Computed values

arsenopyrite-type FeAsSe by r2SCAN => static dielectric constant ε0 33.5
potassium lanthanum bismuth oxide (KLa2BiO6) (P-3m1, No. 164) by r2SCAN => calculated minimum direct energy gap 1.45 eV
Nb3Co2B6 (C2/m) by r2SCAN => volumetric mass density 7.35 g/cm3, energy relative to competing phases 4 meV per atom, energy of cohesion 6.61 eV/atom, electronic DOS g(EF) 0.36 per eV per atom
ruthenium zinc telluride (Ru2ZnTe) (Fm-3m, No. 225) by r2SCAN => volume 15.0 Å^3/atom
magnesium indium silicide (Mg5InSi) (P4/mmm, No. 123) by r2SCAN => r2SCAN resistivity of a square wire of width 8 nm at 300 K 30.8 micro-ohm cm
zirconium(IV) oxide (ZrO2) (Pca21, No. 29), temperature: 600 by Boltzmann equation in r2SCAN => average κL (r2SCAN, 600 K) 4.7 W/(m K)
Y3HgInBr12 (C2) by r2SCAN+rVV10 => volumetric mass density 4.33 g/cm3, energy relative to competing phases 36 meV per atom, energy of cohesion 3.72 eV/atom
AlGeTe (R-3m) by vdW-DF3-opt2 => E_form -0.28 eV/atom
Mg4BeSi10O25 (Cc, No. 9), pH: 7 by a Pourbaix diagram (r2SCAN, with tabulated energies of ions and oxides) => aqueous decomposition free energy ΔG_pbx at 1.23 V and pH 7 0.11 eV/atom, fraction of non-O, non-H atoms dissolved or released as gas at pH 7 and 1.23 V 93 %, volume ratio of oxygen-containing solid products to the parent phase at pH 7 and 1.23 V 0.0
NiAs-type NiBi (P63/mmc) by PBEsol => volumetric mass density 11.79 g/cm3, electronic DOS g(EF) 0.65 per eV per atom
rubidium magnesium trichloride (RbMgCl3) (P63/mmc, No. 194) by LDA => TDDFT absorption depth at 30.4 nm 104.0 nm, TDDFT absorption depth at 58.4 nm 9.7 nm, R(30.4 nm) from TDDFT 0.40 %, R(58.4 nm) from TDDFT 10.4 %, ratio of the absorption depth at 30.4 nm to that at 58.4 nm 10.7
Mg2SbI (I-42d) by HSE06 => calculated minimum direct energy gap 2.44 eV